triclinic Nd$_2$Zr$_3$O$_9$ [P$\bar{1}$] was studied in HSEsol, where its volumetric mass density equals 6.60 g/cm3 and its ΔE vs. competing phases equals 32 meV/atom.
monoclinic Nb$_5$TcNi$_2$B$_6$ [Cm] was studied in DFT-PBEsol, where its heat of formation equals -0.70 eV/atom.
Within DFT-r2SCAN, rhombohedral Ag$_5$Zn$_4$Al [R$\bar{3}$m] is found to have a transport spin polarization (negative if minority spins dominate) of 0.00 %, a lowest Drude plasma frequency in any crystal direction of 8.50 eV, a maximum plasma frequency over all directions of 8.97 eV, a bulk resistivity times mean free path, ρ$_{0λ}$ of 9.4 10⁻¹⁶ Ω m², a ρ$_{0λ}$ along the optimal transport axis of 9.0 10⁻¹⁶ Ω m² and a ρ$_{0λ}$ along the worst transport axis of 10.1 10⁻¹⁶ Ω m².
Within r2SCAN, for the best-conducting or the mean polarisation, Pa2Fe3Co [Pmna] (remark: above a zero of ε1 at 0.42 eV that is too damped to count) is found to have a lowest plasmon energy for the electric field along the most conductive direction or averaged over directions of 15.76 eV.
NbNi2Zn [Fm-3m] was studied in revTPSS, where its heat of formation equals -0.23 eV/atom.
orthorhombic YbMgB$_{24}$C$_4$ [Imm2] was studied in DFT-r2SCAN, where its volumetric mass density equals 3.78 g/cm3 and its cohesive energy (E$_{coh}$) equals 6.33 eV/atom.
layered LiCrO$_2$ (temperature: 300, grain: 20) was studied in r2SCAN+U, where its four-phonon contribution to the total scattering rate of heat-carrying phonons at room temperature (BTE, r2SCAN+U) equals 21.2 % and its thermal-conductivity-weighted median phonon mean free path Λ$_{50}$ at room temperature (Boltzmann transport, r2SCAN with Hubbard U) equals 17.2 nm.
cubic TiRuIrAl [F$\bar{4}$3m] was studied in Meep, on r2SCAN with the gap of HSE06, where its wire grid polariser extinction ratio (ER) at 365 nm equals 51.8 dB and its transmittance of the wire-grid polarizer at 365 nm equals 53 %.
orthorhombic Au$_3$Si$_4$P$_4$H [Cmc2$_1$] was studied in DFT-r2SCAN, where its bulk modulus equals 68 GPa.
hexagonal TaC [P6$_3$/mmc] was studied in r2SCAN+rVV10, for the best-conducting or the mean polarisation (remark: above a zero of ε1 at 1.24 eV that is too damped to count), where its lowest plasmon energy for the electric field along the most conductive direction or averaged over directions equals 23.74 eV.
Within DFT-HSE06, spinel ZnGa2O4 [Fd-3m] (temperature: 300) is found to have a lattice part of the thermal conductivity parallel to c at room temperature (Boltzmann transport theory, HSE06 hybrid DFT) of 23.33 W m-1 K-1. Experimentally, ZnGa2O4 (Fd-3m) has a thermal conductivity of 19.46 W/(m K) (polycrystal, 295 K).
Within DFT-r2SCAN, orthorhombic LiGaB$_2$O$_5$ [Ima2] is found to have a volume per atom of 8.6 A^3/atom.
monoclinic TbNbO$_4$ [C2/c] was studied in r2SCAN, at 300 K with vibrations, where its equilibrium volume at room temperature (r2SCAN + phonons) equals 12.56 A^3/atom. In experiments on it, the volume is 12.99 Å³/atom (296 K, diffraction).
Within DFT-HSE06, orthorhombic CaSO$_4$ [Pnma] is found to have a theoretical min. direct gap of 8.14 eV.
tetragonal Tl$_2$Pb$_4$Mg$_3$Ge$_4$S$_{16}$ [I$\bar{4}$2d] was studied in DFT-HSE06, where its volume per atom equals 24.7 A^3/atom.
Within r2SCAN+rVV10, trigonal TlNbO$_2$F$_2$ [P31m] is found to have a magnetic moment of 0.00 Bohr magnetons per atom.